{"compound": "ZrTiO4", "space_group": "P21/m", "method": "PBE", "directional harmonic mean hole mass ⟨1/mh*⟩⁻¹ [m_0]": 2.064}
{"compound": "TaNbW2Mo2", "space_group": "Amm2", "system": "-0.8% biaxial strain in the (100) plane", "method": "MACE-MPA-0 (machine-learned potential)", "strain energy per atom [meV per atom]": 3.815, "average in-plane stress (tensile positive) [GPa]": -4.651}
{"compound": "FePtB2", "space_group": "Amm2", "method": "PET-OMat-S (machine-learned potential)", "frequency of the lowest Γ-point optical mode (negative values denote imaginary frequencies) [cm⁻¹]": 141.2}
{"compound": "CuSbCl4", "space_group": "P2/m", "method": "PBEsol+D3", "volume per atom [Å3/atom]": 22.5}
{"compound": "Cd2ZnS2Se", "space_group": "I-4m2", "system": "+1% biaxial strain in the (001) plane", "method": "LDA", "frequency of the lowest Γ-point optical mode (negative values denote imaginary frequencies) [cm⁻¹]": 40.24}
{"compound": "MoSeTe", "space_group": "P-3m1", "method": "HSE06@PBE", "computed minimum direct band gap [eV]": 1.722}
{"compound": "zinc-blende Si0.5Ge0.5", "method": "MACE-MPA-0 (machine-learned potential)", "volume per atom [Å3/atom]": 21.7}
{"compound": "IrGe", "space_group": "Pnma", "system": "-0.5% biaxial strain in the (001) plane", "experimental value": "unstrained IrGe (Pnma): band gap = 0 eV (a metal, no gap)", "method": "LDA", "computed band gap [eV]": 0.00}
{"compound": "In3AlN4", "space_group": "P3m1", "method": "GW (G0W0 from PBEsol)", "computed minimum direct band gap [eV]": 0.769}
{"compound": "Mo2V2S7Se", "space_group": "P3m1", "method": "optB88-vdW", "DOS within ~0.4 eV of EF [states/eV per atom]": 0.292, "degree of spin polarisation around EF [%]": -16.30, "largest single-site spin moment (m_max) [μ_B]": 0.723}
{"compound": "Ru9Rh", "space_group": "P-6m2", "system": "+2.4% (0001) biaxial strain", "method": "r2SCAN", "volume per atom [Å3/atom]": 14.0}
{"compound": "PtPdTe2S2", "space_group": "Pm", "system": "-0.8% (001) biaxial strain", "method": "optB88-vdW", "computed band gap [eV]": 0.00}
{"compound": "InGaBAs3", "space_group": "P3m1", "method": "PET-OMAD-S (machine-learned potential)", "isotropic shear modulus μ (Hill approximation) [GPa]": 34.23, "VRH-averaged elastic modulus E [GPa]": 88.40, "c11 [GPa]": 110.0, "c12 [GPa]": 45.33, "c13 [GPa]": 41.85, "c33 [GPa]": 166.2}
{"compound": "RbSr3AsSe2", "space_group": "P4/mmm", "system": "-2% (001) biaxial strain", "method": "vdW-DF-cx", "DOS within ~0.2 eV of EF [states/eV per atom]": 0.192, "strain energy per atom [meV per atom]": 7.844, "average in-plane stress (tensile positive) [GPa]": -1.891}
{"compound": "PtSSe", "system": "nanosheet, in-plane strain: +1.6%, biaxial", "method": "GFN1-xTB (tight binding)", "frequency of the lowest Γ-point optical mode (negative values denote imaginary frequencies) [cm⁻¹]": 172.6}
{"compound": "CdFe2O4", "space_group": "I41/amd", "system": "+2% biaxial strain in the (001) plane", "method": "PBE", "magnetization M [μB/atom]": 0.00}